Within DFT (r2SCAN), orthorhombic PtSi₂ (space group Pnnm) is found to have a cell parameter a of 5.624 Å, a lattice parameter b of 6.045 Å, a cell length c of 2.822 Å, a crystallographic density Dx of 8.699 g/cm³ and a mean nearest-neighbour distance of 2.392 Å. Measurements on Sc (P63/mmc) find a = 3.309, c = 5.268 Å (hexagonal close packed, 298 K, average of several determinations) and a density of 2.992 g/cm³ (alpha, hcp, 298 K, pycnometer). hcp Sc (space group P63/mmc) was studied in DFT (r2SCAN), where its cell parameter a equals 3.332 Å, its cell length c equals 5.197 Å, its crystallographic density Dx equals 2.988 g/cm³, its mean nearest-neighbour distance equals 3.233 Å and its average distance between Sc and its 12 nearest neighbours equals 3.282 Å. Ge2Sn5Si (space group Cmm2) (+1.5% biaxial strain in the (001) plane) was studied in DFT (r2SCAN), where its cell parameter a equals 4.452 Å, its lattice parameter b equals 11.28 Å, its cell length c equals 10.24 Å, its crystallographic density Dx equals 4.953 g/cm³, its mean nearest-neighbour distance equals 2.633 Å and its min. Si–1NN distance equals 2.639 Å. cubic CuPdP (space group F-43m) was studied in DFT (r2SCAN), where its cell parameter a equals 5.583 Å, its crystallographic density Dx equals 7.670 g/cm³ and its mean nearest-neighbour distance equals 2.417 Å. trigonal CdAl₂SnO₆ (space group P-3m1) was studied in r²SCAN+D3(BJ), where its cell parameter a equals 3.145 Å, its cell length c equals 13.47 Å, its crystallographic density Dx equals 5.481 g/cm³ and its mean nearest-neighbour distance equals 1.901 Å. tetragonal Ga₂AlNAs₂ (space group I-4m2) was studied in DFT (r2SCAN), where its cell parameter a equals 3.748 Å, its cell length c equals 15.75 Å, its crystallographic density Dx equals 4.956 g/cm³, its mean nearest-neighbour distance equals 2.249 Å, its min. N–1NN distance equals 2.104 Å and its largest N–ligand distance in the first coordination shell equals 2.104 Å. Measurements on unstrained LuTaO4 (phase not stated) find a density of 9.75 g/cm³. Within DFT (r2SCAN), M-type LuTaO₄ (under uniaxial strain of -1% in the [001] direction) is found to have a cell parameter a of 6.897 Å, a lattice parameter b of 10.87 Å, a cell length c of 4.975 Å, a crystallographic density Dx of 9.858 g/cm³, a mean nearest-neighbour distance of 1.951 Å and a min. Ta–1NN distance of 1.861 Å. Within DFT (r2SCAN), hexagonal SrAl₂As₂ (space group P6₃/mmc) is found to have a cell parameter a of 4.036 Å, a cell length c of 17.57 Å, a crystallographic density Dx of 3.905 g/cm³ and a mean nearest-neighbour distance of 2.658 Å. Within DFT (r2SCAN), SnGe3 (space group R3m) (+0.5% biaxial strain in the (0001) plane) is found to have a cell parameter a of 4.200 Å, a cell length c of 20.46 Å, a crystallographic density Dx of 5.364 g/cm³, a mean nearest-neighbour distance of 2.515 Å, a min. Sn–1NN distance of 2.604 Å and a largest Sn–ligand distance in the first coordination shell of 2.655 Å. Within DFT (r2SCAN), tetragonal HfMoGa (space group P4/nmm) is found to have a cell parameter a of 3.756 Å, a cell length c of 7.389 Å, a crystallographic density Dx of 10.96 g/cm³, a mean nearest-neighbour distance of 2.701 Å and an average distance between Mo and its 8 nearest neighbours of 2.674 Å. As measured, Mo (Im-3m) has a = 3.146 Å (X-ray powder camera) and a density of 10.22 g/cm³ (bcc, 293 K). Mo was studied in DFT (r2SCAN), where its cell parameter a equals 3.150 Å, its crystallographic density Dx equals 10.19 g/cm³, its mean nearest-neighbour distance equals 2.728 Å, its min. Mo–1NN distance equals 2.728 Å and its largest Mo–ligand distance in the first coordination shell equals 2.728 Å. Within rVV10, PtSeTe (space group P21/m) is found to have a cell parameter a of 5.303 Å, a lattice parameter b of 3.987 Å, a cell length c of 6.879 Å, a crystallographic density Dx of 9.172 g/cm³, a mean nearest-neighbour distance of 2.637 Å and an average distance between Pt and its 6 nearest neighbours of 2.668 Å. Within r²SCAN+rVV10, trigonal HfTiSe₂Te₂ (space group P3m1) (under biaxial strain of -2% in the (0001) plane) is found to have a cell parameter a of 3.692 Å, a cell length c of 13.12 Å, a crystallographic density Dx of 6.856 g/cm³, a mean nearest-neighbour distance of 2.666 Å, a min. Te–1NN distance of 2.791 Å and a largest Te–ligand distance in the first coordination shell of 2.862 Å. cubic InAl₃Sb₄ (space group P-43m) (at a pressure of 2 GPa) was studied in DFT (r2SCAN), where its cell parameter a equals 6.199 Å, its crystallographic density Dx equals 4.759 g/cm³, its mean nearest-neighbour distance equals 2.671 Å, its min. In–1NN distance equals 2.774 Å, its largest In–ligand distance in the first coordination shell equals 2.774 Å and its ΔV/V0 equals -3.440 %. When CdSnO3 (R-3) is measured, a = 5.453, c = 14.96 Å. When CdSnO3 (perovskite type, Pnma) is measured, the density is 7.615 g/cm³ (X-ray cell volume). ilmenite CdSnO₃ (space group R-3) was studied in DFT (r2SCAN), where its cell parameter a equals 5.476 Å, its cell length c equals 15.02 Å, its crystallographic density Dx equals 7.129 g/cm³ and its mean nearest-neighbour distance equals 2.087 Å. Within DFT (PBEsol), monoclinic MgMn₃STe₃ (space group C2) is found to have a cell parameter a of 8.419 Å, a lattice parameter b of 12.10 Å, a cell length c of 4.197 Å, a crystallographic density Dx of 4.693 g/cm³, a mean nearest-neighbour distance of 2.514 Å and a β angle of the conventional unit cell of 91.46 °. monoclinic Cd₂MgHg₂ZnS₆ (space group Cm) (under biaxial strain of -2% in the (001) plane) was studied in DFT (r2SCAN), where its cell parameter a equals 14.83 Å, its lattice parameter b equals 3.997 Å, its cell length c equals 9.916 Å, its crystallographic density Dx equals 5.311 g/cm³, its mean nearest-neighbour distance equals 2.442 Å and its min. Hg–1NN distance equals 2.518 Å. tetragonal B₅N₄P (space group I-4) (under uniaxial strain of +0.8% in the [001] direction) was studied in DFT (r2SCAN), where its cell parameter a equals 6.040 Å, its cell length c equals 3.854 Å, its crystallographic density Dx equals 3.332 g/cm³, its mean nearest-neighbour distance equals 1.621 Å, its min. B–1NN distance equals 1.592 Å and its largest B–ligand distance in the first coordination shell equals 1.843 Å. trigonal Ge₂NiCl₆ (space group P-3) was studied in rVV10, where its cell parameter a equals 6.673 Å, its cell length c equals 5.647 Å and its average distance from the Cl site to its 2 nearest neighbors equals 2.480 Å. tetragonal SrPb₂SnTe₄ (space group P4/mmm) was studied in DFT (r2SCAN), where its cell parameter a equals 4.620 Å, its cell length c equals 13.17 Å, its crystallographic density Dx equals 6.681 g/cm³ and its mean nearest-neighbour distance equals 3.237 Å. Within DFT (r2SCAN), monoclinic TaWMoP₃ (space group Cm) is found to have a cell parameter a of 8.585 Å, a lattice parameter b of 3.259 Å, a cell length c of 6.514 Å, a crystallographic density Dx of 10.30 g/cm³, a mean nearest-neighbour distance of 2.460 Å and a β angle of the conventional unit cell of 101.6 °. Within DFT (r2SCAN), orthorhombic SrCaPd₂Zn (space group Imm2) is found to have a cell parameter a of 4.299 Å, a lattice parameter b of 5.793 Å, a cell length c of 9.079 Å, a crystallographic density Dx of 5.963 g/cm³ and a mean nearest-neighbour distance of 2.804 Å. NaYO2 (space group P63/mmc) (+2% uniaxial strain along [11-20]) was studied in DFT (r2SCAN), where its cell parameter a equals 3.394 Å, its cell length c equals 11.23 Å, its crystallographic density Dx equals 4.211 g/cm³, its mean nearest-neighbour distance equals 2.337 Å, its min. O–1NN distance equals 2.277 Å and its largest O–ligand distance in the first coordination shell equals 2.591 Å. Within hybrid DFT (HSE06), MgB2SeS3 (space group Cm) (+2.25% biaxial strain in the (100) plane) is found to have a cell parameter a of 9.835 Å, a lattice parameter b of 5.383 Å, a cell length c of 7.014 Å, a crystallographic density Dx of 2.765 g/cm³, a mean nearest-neighbour distance of 2.039 Å and a min. Mg–1NN distance of 2.534 Å.